{"formula": "trigonal Ge₂Sc₂Te₅", "sg": "P3̄m1", "case": "P3̄m1 ordering, 43% unlike pairs", "xc": "DFT-LDA", "atomic volume [Å³/atom]": 27.2}
{"formula": "Ag2BiNbO6", "sg": "R-3", "case": "at 2 GPa", "xc": "DFT (r2SCAN)", "remark": "doubtful", "hole conductivity effective mass (directional harmonic mean) [mₑ]": 2.523}
{"formula": "Sb4S3Te3", "sg": "Immm", "case": "at 2 GPa", "xc": "DFT-LDA", "longest center-to-vertex distance in the Sb coordination polyhedron [Å]": 3.178, "relative change in volume ΔV/V0 [%]": -3.390}
{"formula": "HfZrO4", "sg": "C2/m", "xc": "DFT (PBE)", "formation enthalpy [eV/atom]": -3.46}
{"formula": "Ag5Cu2Al5", "sg": "P3m1", "xc": "DFT-LDA", "calculated band gap Eg [eV]": 0.00}
{"formula": "CdHgBr4", "sg": "C2/m", "xc": "PBE+D3(BJ)", "bulk modulus [GPa]": 19}
{"formula": "InGaO3", "sg": "C2/m", "xc": "DFT (PBE)", "calculated band gap Eg [eV]": 1.48, "experiment": "band gap 3.3 eV (β-Ga2O3 type, approximate)"}
{"formula": "trigonal Cd₃H₄O₅", "sg": "P3̄m1", "xc": "rev-vdW-DF2", "lowest Γ-point phonon frequency excluding acoustic modes (imaginary reported as negative) [1/cm]": 27.38}
{"formula": "tetragonal CdSc₂Te₄", "sg": "I4̄", "case": "-1.5% uniaxial strain parallel to [001]", "xc": "DFT (PBE)", "atomic volume [Å³/atom]": 37.9}
{"formula": "rhombohedral C₂GaV", "sg": "R3m", "case": "constrained to the AlVC₂ lattice", "xc": "DFT (PBEsol)", "remark": "doubtful: the result may have an error that comes from the set-up or the analysis", "electron band mass [mₑ]": 0.61}
{"formula": "Sn2GeSe6", "case": "sheet, +3% biaxial strain in its plane", "xc": "HSE06@PBE", "calculated direct gap Eg,dir [eV]": 1.478}
{"formula": "brannerite-type ZnV2O6", "sg": "C2/m", "case": "at 8 GPa", "xc": "DFT (r2SCAN)", "atomic volume [Å³/atom]": 10.3, "experiment": "ZnV2O6 (C2) at ambient pressure: volume 11.07 Å³/atom (diffraction)"}
{"formula": "tetragonal AsKO₄Tl₂", "sg": "I4̄2m", "xc": "PBE+D3(BJ)", "hole conductivity effective mass (directional harmonic mean) [mₑ]": 0.396}
{"formula": "monoclinic AuMn₃O₈Tl", "sg": "Cm", "xc": "DFT (PBE)", "density of states N(E) averaged over approximately EF ± 0.4 eV [states/eV per atom]": 0.232, "spin polarization near EF [%]": 0.66, "largest on-site spin moment [μ_B]": 2.355}
{"formula": "orthorhombic Nb₃O₈Ru", "sg": "Immm", "xc": "DFT-LDA", "bulk modulus [GPa]": 269}
{"formula": "HfZrNi6", "sg": "P-6m2", "xc": "DFT (PBE)", "atomic volume [Å³/atom]": 13.1}
{"formula": "hexagonal CHf", "sg": "P6₃mc", "case": "-1% biaxial strain parallel to (0001)", "xc": "revPBE", "atomic volume [Å³/atom]": 16.1}
{"formula": "tetragonal N₂NiPb₂", "sg": "I4/mmm", "xc": "DFT (PBEsol)", "density of states N(E) averaged over approximately EF ± 0.2 eV [states/eV per atom]": 0.713}
{"formula": "monoclinic Cl₆NiOs", "sg": "C2", "xc": "PBE+D3(BJ)", "calculated band gap Eg [eV]": 0.00}
{"formula": "trigonal As₂Ga₃Sb", "sg": "P3m1", "xc": "MS2", "calculated band gap Eg [eV]": 0.00}
{"formula": "orthorhombic Ge₃N₂O₃", "sg": "Cmc2₁", "xc": "HSE06@PBE", "calculated band gap Eg [eV]": 2.74}
{"formula": "Cl₂NiO₂Sn", "case": "sheet, +1.5% uniaxial strain along the shortest lattice vector, other dimensions fixed", "xc": "DFT-LDA", "remark": "doubtful", "vacuum work function [eV]": 4.78}
{"formula": "rhombohedral Fe₃RuSn₄", "sg": "R3", "xc": "PET-OMat-S (machine-learned potential)", "elastic stiffness c44 [GPa]": 36.42, "VRH Poisson's ratio": 0.293, "isotropic aggregate VP [km s⁻¹]": 3.869, "polycrystalline transverse sound velocity [km s⁻¹]": 2.091, "Debye temperature (elastic) [K]": 269.1}
{"formula": "SnGeSi8", "sg": "R3m", "case": "-0.75% biaxial strain in the (0001) plane", "xc": "DFT (PBEsol)", "atomic volume [Å³/atom]": 21.4}